Calculated properties

In experiments on unstrained Fe2 O14 P4 Sr1 (P-1), the volume is 12.15 Å³/atom (298 K, diffraction).
Q: What does MACE-MPA-0 (machine-learned potential) give for Fe2 O14 P4 Sr1 (P-1) (+1.5% biaxial strain in the (001) plane) (remark: not the ground state)?
A: The volume per atom is 13.1 Å³ per atom.

Q: What does DFT (PBEsol) give for Sb3 Y5 (P6_3/mcm) (-1% uniaxial strain along [1-100])?
A: The volume per atom is 26.5 Å³ per atom.

Task: estimate the DFT (PBE) result for Mo1 O5 Re1 (Cc) (-1% biaxial strain in the (100) plane).
Answer: volume per atom 11.7 Å³ per atom

Task: estimate the DFT (PBE) result for Al4 Ba1 Pb1 Te8 (P422) (-3% biaxial strain in the (001) plane).
Answer: volume per atom 32.9 Å³ per atom

Q: What does SevenNet-0 (machine-learned potential) give for YRe2SiC (Cmcm) (-2% biaxial strain in the (001) plane)?
A: The volume per atom is 15.5 Å³ per atom.

Task: estimate the DFT (PBE) result for Cd2 Ga1 In1 O8 Sc2 (C2/m) (-3% biaxial strain in the (010) plane).
Answer: volume per atom 12.9 Å³ per atom

Q: What does DFT (PBEsol) give for Hf1 N6 Nb4 Zr1 (C2/m)?
A: The volume per atom is 10.9 Å³ per atom.

When unstrained LiNbO3 (R3c) is measured, the volume is 10.61 Å³/atom (293 K, diffraction).
Q: What does DFT (PBE) give for ferroelectric LiNbO3 (R3c) (+1% uniaxial strain along [1-100])?
A: The volume per atom is 10.9 Å³ per atom.

Task: estimate the SevenNet-l3i5 (machine-learned potential) result for Li1 Ni2 Tl1 (P6_3/mmc).
Answer: volume per atom 15.1 Å³ per atom

Q: What does PET-OMat-S (machine-learned potential) give for Al1 As1 Bi1 P1 (P3m1)?
A: The volume per atom is 28.3 Å³ per atom.

Q: What does DFT (PBEsol) give for Ge1 Si5 (P3m1)?
A: The volume per atom is 20.5 Å³ per atom.

Q: What does rigid-ion Morse (force field) give for Ge1 O4 Si1 (Cmmm) (+1% uniaxial strain along [100])?
A: The volume per atom is 8.9 Å³ per atom.